Calculated properties

Pb4S3Se, sheet by LDA (remark: doubtful) → ionization energy 4.51 eV
bismuth oxytelluride [I4/mmm, no. 139] by LDA → density of states within about 0.2 eV of the Fermi level 0.056 states/eV per atom
LiNbO3 [P4mm] by PBEsol → density 3.966 g/cm³, mean distance to the nearest neighbour 1.925 Å, lattice constant a 3.897 Å, lattice constant c 4.076 Å, mean distance from the Li site to its 12 nearest neighbours 2.684 Å; vs expt.: LiNbO3 (trigonal, R3c): density = 4.64 g/cm³ (X-ray density)
Hf5CuSn3 [P63/mcm], -1.2% uniaxial strain along [0001] by PBEsol → lattice constant a 8.497 Å, lattice constant c 5.676 Å, density 12.28 g/cm³, mean distance to the nearest neighbour 2.776 Å, shortest distance from Hf to its first shell of neighbours 2.646 Å, longest distance from Hf to its first shell of neighbours 3.027 Å; vs expt.: unstrained Hf5CuSn3 (P63/mcm): a = 8.51 Å (X-ray powder diffraction)
4H-SiC [P63mc], at 12 GPa, started as P63mc (form 1) by HSE06@PBE → theoretical band gap 3.20 eV; vs expt.: SiC (4H, P63mc) at ambient pressure: band gap = 3.26 eV (300 K)
scandium orthoaluminate [C2/c, no. 15], at 4 GPa by r2SCAN → mean electron effective mass 2.50 m_e
demicheleite-(Cl) (BiSCl) [Pnma], -1% biaxial strain in the (001) plane by r²SCAN+D3(BJ) → volume 25.7 Å³/atom; vs expt.: unstrained BiSCl (Pnma): volume = 25.33 Å³/atom (diffraction)
germanium(II) sulfide [P6_3/mmc, no. 194] by PET-MAD-S 1.6 (machine-learned potential) (remark: doubtful: it includes the strain energy of another functional's geometry) → energy relative to the rocksalt structure 61.80 meV/atom